Calculations on TiAl$_{2}$ in Cmmm (+2% uniaxial strain along [010]) with r²SCAN yield an average volume per atom of 15.9 Å³/atom. Experiment gives unstrained TiAl2 (Cmmm) a volume of 16.09 Å³/atom (diffraction).